Computed values

WTa in Cmmm was studied in LDA, where its average DOS within approximately ±0.2 eV of the Fermi level equals 0.740 states/eV per atom and its mean Fermi speed equals 6.477 10⁵ m/s.
Within LDA+SOC, B2 AlRu is found to have an average DOS within approximately ±0.2 eV of the Fermi level of 0.776 states/eV per atom and a mean Fermi speed of 5.574 10⁵ m/s.
Within LAK, InGaSb2 in Pmmn is found to have an average DOS within approximately ±0.2 eV of the Fermi level of 0.364 states/eV per atom.
Nb2WCN2 in P3m1 (+1.6% uniaxial strain along [0001], other dimensions held) was studied in PBEsol, where its average DOS within approximately ±0.2 eV of the Fermi level equals 0.167 states/eV per atom.
Within PBE, SrRuO3 in Pm-3m (at 10 GPa) is found to have an average DOS within approximately ±0.2 eV of the Fermi level of 0.551 states/eV per atom, a spin polarization near EF of 4.33 % and a highest spin moment of any atom of 0.913 Bohr magnetons. In the lab, SrRuO3 (perovskite, Pnma) at ambient pressure shows an ordered moment of 1.4 μB (for Ru, neutron diffraction).
Within PBE, hcp Re in P63/mmc (-1.6% uniaxial strain along [1-100]) is found to have an average DOS within approximately ±0.2 eV of the Fermi level of 0.798 states/eV per atom, a strain energy Es of 5.851 meV per atom and a uniaxial tensile stress (negative in compression) of -8.045 GPa.
Ti3V3GeSi2 in P-62m (on the lattice of Ti3Co3GeSi2) was studied in PBE, where its average DOS within approximately ±0.2 eV of the Fermi level equals 0.950 states/eV per atom.
Within rSCAN, PtNiSi4 in R-3m (at 2.5 GPa) is found to have an average DOS within approximately ±0.2 eV of the Fermi level of 0.301 states/eV per atom.
Within PBE, a two-dimensional structure of GeBiGaTe4 is found to have an average DOS within approximately ±0.2 eV of the Fermi level of 0.340 states/eV per atom.
α-Ga (-2% uniaxial strain along [010]) was studied in PBEsol, where its average DOS within approximately ±0.2 eV of the Fermi level equals 0.237 states/eV per atom, its mean Fermi speed equals 7.825 10⁵ m/s, its strain energy Es equals 2.618 meV per atom and its uniaxial tensile stress (negative in compression) equals -1.861 GPa.
Within PBE, L12 PtCu3 (on the lattice of PtNi3) is found to have an average DOS within approximately ±0.2 eV of the Fermi level of 0.452 states/eV per atom, a shear modulus (VRH average) of 70.31 GPa, a VRH Young's modulus of 191.2 GPa, an elastic tensor component C11 of 275.9 GPa, an elastic tensor component C12 of 202.3 GPa and an elastic tensor component C44 of 108.3 GPa.
TaWS2Se2 in P3m1 (at 6 GPa) was studied in LDA (VWN), where its average DOS within approximately ±0.2 eV of the Fermi level equals 0.439 states/eV per atom.
Zr2Ti2NbN5 in Immm (-1.5% biaxial strain in the (100) plane) was studied in r²SCAN, where its average DOS within approximately ±0.2 eV of the Fermi level equals 0.406 states/eV per atom, its strain energy Es equals 8.601 meV per atom and its mean in-plane stress (negative in compression) equals -8.312 GPa.
Within r²SCAN, NbW2 in I4/mmm (-1.6% biaxial strain in the (001) plane) is found to have an average DOS within approximately ±0.2 eV of the Fermi level of 0.404 states/eV per atom.
HfTa in P4/mmm was studied in PBEsol, where its average DOS within approximately ±0.2 eV of the Fermi level equals 1.314 states/eV per atom.
Within LDA, RbCuAlN2 in P-4m2 (+0.5% biaxial strain in the (001) plane) is found to have an average DOS within approximately ±0.2 eV of the Fermi level of 0.357 states/eV per atom, a spin polarization near EF of 33.67 % and a highest spin moment of any atom of 0.319 Bohr magnetons.
Within r2SCAN+rVV10, HfCoSi in F-43m is found to have an average DOS within approximately ±0.2 eV of the Fermi level of 0.860 states/eV per atom, a mean Fermi speed of 2.353 10⁵ m/s, a spin polarization near EF of -73.55 % and a highest spin moment of any atom of 0.692 Bohr magnetons.
Within PBEsol, Sr2TiRuO6 in I4/m (-2% biaxial strain in the (110) plane) is found to have an average DOS within approximately ±0.2 eV of the Fermi level of 0.553 states/eV per atom.
Ta3W2C5 in R-3m (+5.4% shear strain between [1-100] and [11-20]) was studied in PBEsol, where its average DOS within approximately ±0.2 eV of the Fermi level equals 0.339 states/eV per atom, its strain energy Es equals 21.49 meV per atom and its shear stress σs equals 11.65 GPa.
Within LAK, PtIr3 in P2/m (on the lattice of PtNi3) is found to have an average DOS within approximately ±0.2 eV of the Fermi level of 0.951 states/eV per atom and a mean Fermi speed of 6.032 10⁵ m/s.
fluorite-type CoSi2 in Fm-3m (-1% biaxial strain in the (001) plane) was studied in LDA, where its average DOS within approximately ±0.2 eV of the Fermi level equals 0.342 states/eV per atom and its mean Fermi speed equals 7.479 10⁵ m/s.
HfSiCSn in P3m1 was studied in PBEsol, where its average DOS within approximately ±0.2 eV of the Fermi level equals 0.570 states/eV per atom and its mean Fermi speed equals 2.837 10⁵ m/s.
MoReSe4 in P-6m2 (at 3 GPa) was studied in PBE+D3(BJ), where its average DOS within approximately ±0.2 eV of the Fermi level equals 0.495 states/eV per atom.
MnRhAs in P-62m was studied in r²SCAN, where its average DOS within approximately ±0.2 eV of the Fermi level equals 0.617 states/eV per atom, its spin polarization near EF equals -22.56 % and its highest spin moment of any atom equals 3.958 Bohr magnetons. Measurements on MnRhAs (P-62m) find an ordered moment of 3.55 μB (hexagonal Fe2P-type, for Mn, 6 K, neutron diffraction).